Calculated properties

Formula & Symmetry & Case & experiment & Theory & Remark & Result \\
\hline
Ti$_2$Fe$_3$Al$_2$ & P6/mmm, No. 191 & - & - & PBE & - & cell volume per atom 13.6 A^3/atom \\
ZrMn$_6$Ge$_5$Si & P$\bar{6}$m2, No. 187 & double counting: fixed, kelvin: 600 & - & PBEsol+DMFT at 600 K with a fixed double counting, paramagnetic & - & calculated paramagnetic-phase band gap from dynamical mean-field theory 0.0 eV; largest long-time local moment (z component, paramagnetic DMFT) 1.8 μ_B; largest equal-time local moment ⟨m_z²⟩^(1/2) from dynamical mean-field theory (DMFT) 2.54 μ_B \\
Sc$_2$CI$_2$ & P$\bar{3}$m1, No. 164 & - & - & HSE06 & - & calculated band gap 0.74 eV \\
Tl2AgAuTe4 & I-42m & - & - & HSEsol & - & ΔH$_f$ -0.05 eV per atom \\
Pr$_4$N$_2$Se$_3$ & C2/c, No. 15 & - & - & HSE06 & 4f levels left out & calculated band gap 2.14 eV \\
BaZnNpN$_3$ & P2$_1$/m, No. 11 & - & - & r²SCAN & - & largest site-resolved magnetic moment 1.86 μ_B; saturation magnetisation μ_0M_s 0.00 T; magnetic energy difference ΔE = E$_{other}$ − E$_{FM}$ (lowest-energy other order) -0.2 meV per magnetic atom \\
LiAc2TaO6 & P21/c & - & - & HSE06 & - & calculated minimum direct band gap 5.77 eV \\
ZrCoGaAl4 & P4/mmm & - & - & r²SCAN & - & net spin moment 0.00 μ_B/atom \\
ordered CaSe$_{0.25}$S$_{0.75}$ & Pm$\bar{3}$m, No. 221 & - & - & an optimally tuned hybrid (PBE-based) & - & tuned short-range exact-exchange admixture 35.7 %; WF spread Ω for the orbital used to tune the hybrid 2.11 Å² \\
MAX-phase Ti$_2$GaN & - & - & - & PBE & - & cell volume per atom 13.1 A^3/atom \\
Ti$_3$Ta$_2$Tc$_3$ & P4mm, No. 99 & - & - & r2SCAN+rVV10 & - & cell volume per atom 15.6 A^3/atom \\
Gd$_3$InO$_6$ & C2/m, No. 12 & - & - & r²SCAN & - & cell volume per atom 14.0 A^3/atom \\
SnO$_2$ & P$\bar{3}$m1, No. 164 & - & SnO2 (P42/mnm): electronic permittivity = 4.05 (average over crystal directions) & r²SCAN & - & ε$_{elec}$ from r2SCAN 3.73 \\
Gd(OH)S·H$_2$O & Cm, No. 8 & - & - & r2SCAN+rVV10 & - & largest site-resolved magnetic moment 6.89 μ_B; saturation magnetisation μ_0M_s 0.00 T; magnetic energy difference ΔE = E$_{other}$ − E$_{FM}$ (lowest-energy other order) -2 meV per magnetic atom \\
LaRhBiSb & P4/nmm & - & - & r²SCAN & - & net spin moment 0.11 μ_B/atom \\
Zr$_2$MnN & Cmcm, No. 63 & - & - & r2SCAN+rVV10 & - & net spin moment 0.91 μ_B/atom \\